Computed values

ordered FeAsTe₀.₅Se₀.₅ (P1̄) was studied in r2SCAN (remark: doubtful), where its directionally averaged hole effective mass (harmonic mean) equals 1.330 m0.

Within PBEsol, TbPt₄Au (F4̄3m) is found to have a mass density of 18.22 g/cm³, a mean distance to the closest neighbouring atom of 2.781 Å, a length of lattice vector a of 7.455 Å and an average of the 6 shortest interatomic distances from the Pt site of 2.636 Å.

Experiment gives AgGaSe2 (I-42d) a volume of 24.42 Å³/atom (diffraction). AgGaSe₂ (silver gallium selenide) (Ama2) was studied in MACE-MPA-0 (machine-learned potential), where its average volume per atom equals 26.2 Å³ per atom.

TaV₄Mo (Cmmm) was studied in PET-OMat-S (machine-learned potential), where its average volume per atom equals 14.7 Å³ per atom.